- Lu2CdSe4 in Fd-3m: DFT-PBEsol lattice constant a 11.45 Å, density 6.889 g/cm³, mean distance to the nearest neighbour 2.674 Å [observed: a = 11.5 Å (spinel), density = 6.7 g/cm³ (spinel)]
- nickel palladium silicide NiPdSi₂ in P2₁, 4 GPa: DFT-PBEsol lattice constant a 4.453 Å, lattice constant b 4.828 Å, lattice constant c 4.601 Å, density 7.437 g/cm³, mean distance to the nearest neighbour 2.387 Å, shortest distance from Ni to its first shell of neighbours 2.380 Å
- Mn₂VSbTe₅, ultrathin sheet: DFT-PBEsol lattice constant a 4.015 Å, mean distance to the nearest neighbour 2.812 Å, height between the outermost atoms 13.44 Å
- WC-type NbN, -1% (0001) biaxial strain: DFT-PBEsol lattice constant a 2.904 Å, lattice constant c 2.866 Å, density 8.479 g/cm³, mean distance to the nearest neighbour 2.206 Å, shortest distance from N to its first shell of neighbours 2.206 Å, longest distance from N to its first shell of neighbours 2.206 Å [observed: unstrained NbN (P-6m2): a = 2.94, c = 2.79 Å (diffraction); unstrained NbN (fcc, Fm-3m): density = 8.4 g/cm³ (298 K)]
- BaPSe₃ in P2₁/c, +0.8% uniaxial deformation along [001]: DFT-PBE lattice constant a 7.138 Å, lattice constant b 8.102 Å, lattice constant c 12.58 Å, density 4.458 g/cm³, mean distance to the nearest neighbour 2.439 Å, shortest distance from P to its first shell of neighbours 2.203 Å [observed: BaPSe3 (P21/c): a = 7.046 Å (single crystal, single-crystal X-ray diffraction, on the paper's own axes)]
- GaSe in P-6m2: PBE+D3(BJ) lattice constant a 3.773 Å, lattice constant c 15.84 Å, density 5.056 g/cm³, mean distance to the nearest neighbour 2.460 Å [observed: a = 3.755, c = 15.946 Å (ε (2H)); GaSe (hexagonal, layered): density = 5.03 g/cm³]
- ZrSnSSe3 in P3m1, -1% biaxial strain in the (0001) plane: PBE+D3(BJ) lattice constant a 3.722 Å, lattice constant c 12.05 Å, density 5.503 g/cm³, mean distance to the nearest neighbour 2.652 Å, shortest distance from Se to its first shell of neighbours 2.697 Å, longest distance from Se to its first shell of neighbours 2.701 Å
- europium cobalt phosphide EuCo₉P₄ in I4/mcm: PBE+U lattice constant a 7.669 Å, lattice constant c 11.44 Å